{"formula": "CdPb3Ga4O10", "sg": "P1, #1", "xc": "G0W0+BSE", "binding energy of the lowest direct exciton [eV]": 0.528, "energy of the lowest bright exciton [eV]": 3.469, "refractive index at 589 nm with excitons": 2.240}
{"formula": "Ti2TaNbN4", "sg": "P3m1, #156", "xc": "PBEsol", "density of states within about 0.2 eV of the Fermi level [states/eV per atom]": 0.453, "shear modulus (Hill average) [GPa]": 53.17, "Young's modulus (Hill average) [GPa]": 148.0, "elastic constant C11 [GPa]": 295.7, "elastic constant C12 [GPa]": 176.5, "elastic constant C13 [GPa]": 188.4}
{"formula": "SnMoSe4", "sg": "Cm, #8", "xc": "rVV10", "bulk modulus [GPa]": 36}
{"formula": "CaAuSb", "sg": "P63mc, #186", "xc": "HSE06", "remark": "doubtful: it includes the strain energy of another functional's geometry", "energy of formation [eV/atom]": -0.88}
{"formula": "GeO2", "sg": "Pna21, #33", "xc": "PET-OMAD-S (machine-learned potential)", "volume [Å³/atom]": 15.6, "experiment": "GeO2 (P42/mnm): volume 9.22 Å³/atom (diffraction)"}
{"formula": "Cs2SrCaBr6", "sg": "Fm-3m, #225", "xc": "HSE06", "volume [Å³/atom]": 40.4}
{"formula": "Na2Al2SeS3", "sg": "P1, #1", "xc": "HSE06", "density [g/cm³]": 2.390, "mean distance to the nearest neighbour [Å]": 2.411, "lattice constant a [Å]": 5.983, "lattice constant b [Å]": 6.244, "lattice constant c [Å]": 6.396, "mean distance from Se to its 2 nearest neighbours [Å]": 2.398}
{"formula": "Ba2WO5", "sg": "Pnma, #62", "case": "uniaxial [001] strain of +2%", "xc": "r2SCAN", "remark": "without LO-TO splitting", "top optical phonon [cm-1]": 841}
{"formula": "In2BNP2", "sg": "Cm, #8", "case": "uniaxial [001] strain of -0.75%", "xc": "HISS", "theoretical smallest direct gap [eV]": 1.187, "energy relative to the unstrained cell [meV/atom]": 0.411, "uniaxial stress, positive in tension [GPa]": -1.061}
{"formula": "K4Na2AsP", "sg": "P-6m2", "xc": "SevenNet-l3i5 (machine-learned potential)", "lowest optical phonon at the zone centre (negative if imaginary) [cm⁻¹]": 57.92}
{"formula": "Cs3NaMoWO8", "sg": "P3m1", "case": "+1% biaxial strain in the (0001) plane, other dimensions held", "xc": "HSE06", "theoretical band gap [eV]": 6.21}
{"formula": "HgSiS", "sg": "Pmn21, #31", "xc": "r2SCAN", "elastic Debye temperature [K]": 140.1}